Calculated properties

## rhombohedral SnCdSe2 (space group R-3m, No. 166)
GGA-PBE results
volume: 26 Å³/atom

## tetragonal Sr3ZrTi2O9 (space group P4/mmm, No. 123), biaxially strained by +2.4% in the (001) plane
rigid-ion Morse (force field) results
volume: 13 Å³/atom

## MgCuO2 (space group Pm)
r²SCAN results
calculated band gap: 0.0 eV

## monoclinic NiCoB2 (space group P21/m, No. 11), uniaxial strain ∥ [100]: -1.5%
LDA (VWN) results
density of states within about 0.2 eV of the Fermi level: 0.479 states/eV per atom

## monoclinic Cs2CdZnO3 (space group Pc, No. 7)
HSE06@PBE results
calculated band gap: 2.5 eV

## Y2Sc3N5 (space group R-3m)
PET-OMAD-S (machine-learned potential) results
remark: without LO-TO splitting
top optical phonon: 617 cm-1

## orthorhombic VMoGeSi3 (space group Amm2, No. 38)
GGA-PBEsol results
energy of formation: -0.5 eV/atom

## alpha-nickel monosulfide
r²SCAN results
volume: 13 Å³/atom
measured: volume 13.71 Å³/atom (300 K, diffraction)